DFT results

MgCaLi$_{2}$P$_{2}$O$_{8}$ in P-3, no. 147 by DFT-PBE => cell volume per atom 11 Å^3/atom
MgGeO$_{3}$ in R32, no. 155 by PBE+D3 => calculated minimum direct band gap 3.092 eV; vs lab value: MgGeO3 (Pbca): optical gap = 5.68 eV (polycrystal, 295 K, diffuse reflectance)
Cu4SnSb10 in R3m by LAK (remark: doubtful: it includes the strain energy of another functional's geometry) => ΔE$_{f}$ 0.1 eV/atom
WMo in Ama2 by TPSS (remark: doubtful) => electronic density of states near the Fermi level (within about 0.2 eV) 0.426 states/eV per atom
SbNbSe$_{2}$Te$_{2}$ in P-6m2, no. 187 by DFT-PBEsol (remark: doubtful: it includes the strain energy of another functional's geometry) => ΔE$_{f}$ -0.3 eV/atom
Al$_{2}$Ga$_{3}$InSb$_{6}$ in Cm, no. 8, uniaxially strained by -2.4% along [010] by DFT-PBEsol (remark: doubtful: the gap is so narrow that the bands may be crossed or inverted) => calculated E$_{gap}$ 0.1 eV
Ag6InSn in P4/mmm, -1.5% biaxial strain in the (001) plane by DFT-PBE (remark: doubtful) => electronic density of states near the Fermi level (within about 0.2 eV) 0.347 states/eV per atom, energy difference ΔE with respect to the unstrained lattice 1.494 meV atom⁻¹
Al$_{2}$ScIn$_{3}$N$_{6}$ in P31m, no. 157, uniaxially strained by -0.8% along [11-20] by DFT-PBE (remark: doubtful) => average high-frequency dielectric constant 6.471, polarization-averaged long-wavelength refractive index 2.544
Ag$_{3}$SeS$_{2}$ in P4/mmm, no. 123 by MACE-MPA-0 (machine-learned potential) => cell volume per atom 18 Å^3/atom
NaAu2 in Fd-3m by DFT-PBEsol => lowest zone-centre optic mode frequency (negative when imaginary) 59.81 1/cm
InScO$_{3}$ in R3c, no. 161, (0001) in-plane biaxial strain of +2% by DFT-PBEsol => calculated E$_{gap}$ 2.7 eV
galena (PbS) in Fm-3m, +4.5% uniaxial strain along [110] by DFT-PBE => calculated E$_{gap}$ 0.2 eV; vs lab value: unstrained PbS (NaCl type, Fm-3m): band gap = 0.42 eV (300 K, direct)
CaB3C3 in R3m by DFT-PBEsol => ρ 2.597 g cm⁻³, average nearest-neighbour interatomic distance 1.671 Å, cell length a 6.521 Å, lattice parameter c 5.654 Å, Ca-site bond length averaged over the 6 nearest neighbours 2.693 Å
Ge2O3H2 in R-3 by rev-vdW-DF2 => cell volume per atom 14 Å^3/atom
ordered InP$_{0.5}$As$_{0.5}$ in P-4m2, no. 115 by DFT-PBEsol (remark: without LO-TO splitting) => top zone-centre optical mode 296 1/cm
zinc blende MgTe by PBE+D3(BJ) => ν$_{VRH}$ 0.361, longitudinal acoustic velocity (polycrystalline average) 3.730 km s⁻¹, transverse wave speed c$_{T}$ in a polycrystalline solid 1.740 km s⁻¹, Θ$_{D}$ (elastic) 181.9 K